Crystal	Symmetry	experiment	Theory	Remark	Result
CdI	P-3m1	-	r2SCAN	-	optical dielectric constant calculated with r2SCAN 5.02
Ba in 8 nm of Al5Ga17In14N36	-	-	HSE06 with charge correction, with the valence edge from PBE+U shifted to HSE06	-	energy level above the valence-band maximum (VBM) 1.132 eV
copper (111) held at 100 °C under a pressure of 10000 Pa	-	-	our DFT code (PBE)	-	minimum site-exchange energy with the second layer 0.00 eV; barrier for the reaction of atomic oxygen with atomic hydrogen 1.13 eV; log₁₀ of the cleaning time t_clean in s 1.56
orthorhombic rubidium hydrosulfide (RbHS)	#62	RbHS (R-3m): formation enthalpy = -62.4 kcal/mol (298 K)	r2SCAN	-	enthalpy of formation -0.90 eV/atom
gallium-doped germanium grown at 600 °C with a dopant concentration of 10^19.8 cm⁻³	-	-	HSE (25% exact exchange in Si, 33% in Ge) defect energies with mass action	-	log10 of the hole concentration in cm⁻³ 19.80; base-10 logarithm of the equilibrium solubility in cm⁻³ 20.46; μ − μ_sat -0.353 eV
SiO2: α-quartz with 1 F, 1 N and 3 H added, in charge state −1, structure 539f37	-	-	r2SCAN	-	energy difference ΔE with respect to the starting configuration -1.19 eV
Σ5(310) vanadium bicrystal with two carbon atoms at the interface	-	-	VASP (PBEsol)	-	grain boundary energy per unit area -0.998 J/m2; solute segregation energy -1.82 eV per solute; embrittling potency ΔE_emb -1.26 eV per solute
hexagonal barium zinc germanate (BaZnGeO4)	#173	-	r2SCAN+rVV10	-	net magnetization 0.00 μB per atom
trigonal Sr2IrI2	#164	-	rev-vdW-DF2	the magnetic order is undecided	net magnetization 0.20 μB per atom
orthorhombic BaAuSi	#71	-	r2SCAN	-	surface energy for the energetically favored orientation and termination 0.52 J/m2
trigonal AcInGe(10-12) surface	#156	-	r2SCAN	-	surface energy γ 0.91 J/m2
ZnSO4	Cmcm	-	HSE06	-	calculated band gap 5.89 eV
orthorhombic LiGdO2	#62	-	r2SCAN	-	V/N 12.9 Å3/atom
Li2Mg2AlP3	Imm2	-	HSE06	-	calculated band gap 2.18 eV
trigonal Zn2PtCl8	#147	-	rev-vdW-DF2	-	V/N 24.8 Å3/atom
tetragonal BaSc4Au3Pb(001) surface	#129	-	r2SCAN	-	E_vac − E_F 1.73 eV
Li2ThTe3	C2/m	-	HSE06	-	calculated band gap 2.31 eV
YSnI	Pmmn	-	r2SCAN+rVV10	-	V/N 37.9 Å3/atom
trigonal Li2TiTeO6	#163	Li2TiTeO6 (Pnn2): band gap = 3.67 eV	HSE06	-	calculated minimum direct energy gap 4.37 eV
monoclinic Ta5Te2S2	#12	-	r2SCAN+rVV10	-	net magnetization 0.00 μB per atom
tetragonal ZrMnFeSi2	#119	-	r2SCAN	-	volumetric mass density 5.96 g cm⁻³; decomposition energy ΔE_d (compound minus competing phases) -1 meV atom⁻¹; crystal binding energy relative to isolated atoms 5.19 eV/atom; DOS at the Fermi level 0.45 per eV per atom
trigonal ThCu2P2	#164	volume = 18.18 Å³/atom (diffraction)	r2SCAN	-	V/N 18.1 Å3/atom
Cr3Si-type Mo3Sn	-	-	r2SCAN	-	enthalpy of formation 0.06 eV/atom
trigonal Zn2HfS4	#164	-	r2SCAN+rVV10	-	net magnetization 0.00 μB per atom